Calculations on a neutral Pb-on-Si antisite in Ge2 Pb1 Si1 in R3m, rhombohedral (28 atoms per supercell, pure elements as reference) with DFT (LDA) (remark: doubtful: it includes the strain energy of another functional's geometry) yield a formation energy of 0.2 eV.
With DFT-r2SCAN, we obtain for the neutral W vacancy in a sheet of tungsten diselenide (36 atoms per supercell) (remark: doubtful: the moment doesn't fit the electron count, so bands are partly filled on this k-mesh) a total spin magnetic moment of the cell of 1.324 μ_B and a largest local spin magnetic moment μ_spin of 0.074 μ_B.
With SevenNet-0 (machine-learned potential), we obtain for the (112̄0) surface of Ba1 O6 Sb1 Ta1 in P312, trigonal (10.7 Å thick film) a surface energy of 0.8 J/m^2.
With optB88-vdW, we obtain for K1 Rb1 S3 in Cmc2₁, orthorhombic a calculated VBM–CBM gap of 1.2 eV.
With PET-OMAD-S (machine-learned potential), we obtain for Ga3Al3Sb5P in Cm a VRH shear modulus G of 28.52 GPa, a Young's modulus (Voigt–Reuss–Hill average) of 72.52 GPa, a largest normal-mode wavenumber at the simulation cell's Brillouin-zone center of 385.3 cm-1, an energy of mixing ΔE_mix (reference states: GaAlP₂ and GaAlSb₂, both in space group Cm) of 33.05 meV/atom, a VRH Poisson's ratio of 0.272 and an empirically predicted hardness HV of 4.306 GPa.
With rev-vdW-DF2, we obtain for a sheet of orthorhombic GeS in Pnma (3 layers) a me* of 1.55 mₑ.
With DFT (LDA), we obtain for a two-dimensional crystal of Mo1 Se1 Te1 in P6₃mc, hexagonal (layer count 1) a ΔHf of -0.4 eV atom⁻¹.
With PET-OMat-S (machine-learned potential), we obtain for the (1 0 0) surface of Nb1 Sc1 Si2 in Pmn2₁, orthorhombic (7.3 Å thick film) a surface energy of 1.7 J/m^2.
Calculations on the (101̄0) surface of nickeline (nickel arsenide) (12.7 Å thick film) with optB88-vdW (remark: doubtful: it includes the strain energy of another functional's geometry) yield a surface energy of 1.0 J/m^2.
With PBE+D4, we obtain for a neutral Se-on-Ag antisite in Ag1 Se1 in F4̄3m, cubic (32-atom simulation cell, Se-rich chemical potentials) a formation energy of 0.2 eV.
With r2SCAN+SOC, we obtain for Sn substituting for Sb (site 4 of 5) in In2Ga4AsSb5 in Pm (10% Sn) a near-Fermi-level density of states (DOS, window half-width ≈ 0.4 eV) of 0.112 states/eV per atom.
Calculations on a two-dimensional crystal of C2 Co1 N2 S2 in C2/m, monoclinic (layer count 1) with rev-vdW-DF2 yield an average distance from each atom to its closest neighbor of 1.406 Å, a thickness between the outermost atoms of 2.950 Å, a unit cell dimension a of 3.550 Å and a unit cell dimension b of 10.23 Å.
Calculations on a film, in (010) orientation, of In1 Pb1 (thickness ≈ 10 Å, indexed as {110} in the underlying cubic cell, Sn substituted for the outermost In) with DFT-PBEsol yield an average distance from each atom to its closest neighbor of 3.151 Å, a thickness between the outermost atoms of 8.237 Å and a shortest interatomic distance between a substituted site and the remainder of the film of 3.074 Å.
Calculations on the (110) surface of GeNiSi in F-43m (7.8 Å film) with DFT-PBEsol yield an average distance from each atom to its closest neighbor of 2.354 Å, a slab thickness between the outermost nuclei of 6.074 Å and a min. internuclear distance of 2.281 Å.
With SevenNet-l3i5 (machine-learned potential), we obtain for a neutral S-on-Se antisite in Pb2 S1 Se1 in P4/nmm, tetragonal (32 atoms per supercell, pure elements as reference) a formation energy of 0.1 eV.
Calculations on a film, in (100) orientation, of vanadium dioxide (thickness ≈ 9 Å) with DFT-PBEsol yield a near-Fermi-level density of states (DOS, window half-width ≈ 0.2 eV) of 0.425 states/eV per atom, a spin polarisation near the Fermi level of 94.33 % and a largest local spin magnetic moment μ_spin of 0.992 μ_B.
With DFT-r2SCAN, we obtain for Au1 Bi2 Ni1 Sn6 in C2, monoclinic a near-Fermi-level density of states (DOS, window half-width ≈ 0.4 eV) of 0.443 states/eV per atom.
With PBE+D3(BJ), we obtain for a neutral native S interstitial in Nb3 S4 Se4 Ta1 in P3m1, trigonal (36 atoms per supercell, pure elements as reference) a formation energy of 1.3 eV.
With DFT-PBE, we obtain for BeZnSe2 in P3m1 a unit cell dimension a of 3.851 Å and a lattice constant c of 6.373 Å.
With r2SCAN+D3(BJ), we obtain for the (0 0 1) surface of lead fluoride in P4₁2₁2, tetragonal (6.0 Å thick film) an electron affinity of 1.7 eV.
Calculations on Si on the Sb site in Ni3 Sb2 Sn2 in C2/m, monoclinic (25% Si-doped, at a (001) biaxial strain of -1% (ordered structure's axes)) with DFT-PBE yield a unit cell dimension a of 12.22 Å, a unit cell dimension b of 4.054 Å, a lattice constant c of 5.191 Å, a mean dopant–neighbour distance over the 5 closest atoms of 2.456 Å and a change in average atomic volume of -2.749 %.
With DFT-r2SCAN, we obtain for N on the O site in C1 O1 Y2 in R3̄m, rhombohedral (on 1 of 7 sublattice sites) a near-Fermi-level density of states (DOS, window half-width ≈ 0.4 eV) of 0.214 states/eV per atom.
With rSCAN, we obtain for O on the N site (site 3 of 3) in C1 Hf4 N5 Nb2 in P3̄m1, trigonal (20% O-doped) a near-Fermi-level density of states (DOS, window half-width ≈ 0.4 eV) of 0.275 states/eV per atom.
Calculations on a two-dimensional crystal of In2 S1 Se1 in R3m, rhombohedral (layer count 1) with TPSS (remark: doubtful) yield an electron affinity of 4.4 eV.
With DFT-PBE, we obtain for a neutral N vacancy (site 2 of 4) in GeSi2N4 in P21/m (28-atom cell, from the pure elements) (remark: doubtful) a formation energy of 4.4 eV.
With PET-MAD-S 1.6 (machine-learned potential), we obtain for Au2 F5 Li3 in Immm, orthorhombic (remark: doubtful: it relaxed to a cell whose proportions differ from the given one's by over 8%) a largest normal-mode wavenumber at the simulation cell's Brillouin-zone center of 506.6 cm-1.
With MACE-MPA-0 (machine-learned potential), we obtain for the (110) surface of WMoN in Imma (4.5 Å film) a surface energy of 2.3 J/m^2.
With DFT-PBEsol, we obtain for C2 Si1 Zr1 in P6₃mc, hexagonal a unit cell dimension a of 3.357 Å, a lattice constant c of 10.82 Å, a theoretical density of 4.507 g/cm³, an average distance from each atom to its closest neighbor of 1.951 Å and a min. internuclear distance of 1.856 Å.
Calculations on a two-dimensional crystal of Al3 Ga1 S1 Se1 Te2 with DFT-PBE yield a calculated VBM–CBM gap of 1.7 eV.
With r2SCAN+rVV10, we obtain for Hg on the Li site (site 2 of 2) in Li2 O6 Te1 Zr1 in R3, rhombohedral (on 1 of 8 sublattice sites) a calculated widest gap in the density of states around EF of 3.222 eV and a calculated highest occupied to lowest unoccupied eigenvalue gap of 0.000 eV. Measurements on undoped Li2 O6 Te1 Zr1 (R3) find a band gap of 4.06 eV.
Calculations on S4 V5 in I4/m, tetragonal with DFT-PBEsol yield a near-Fermi-level density of states (DOS, window half-width ≈ 0.2 eV) of 0.600 states/eV per atom.
Calculations on the (1 0 0) surface of Ge1 O4 Si1 in Cmmm, orthorhombic (12.3 Å thick film) with PW91 yield an ionization energy of 8.1 eV.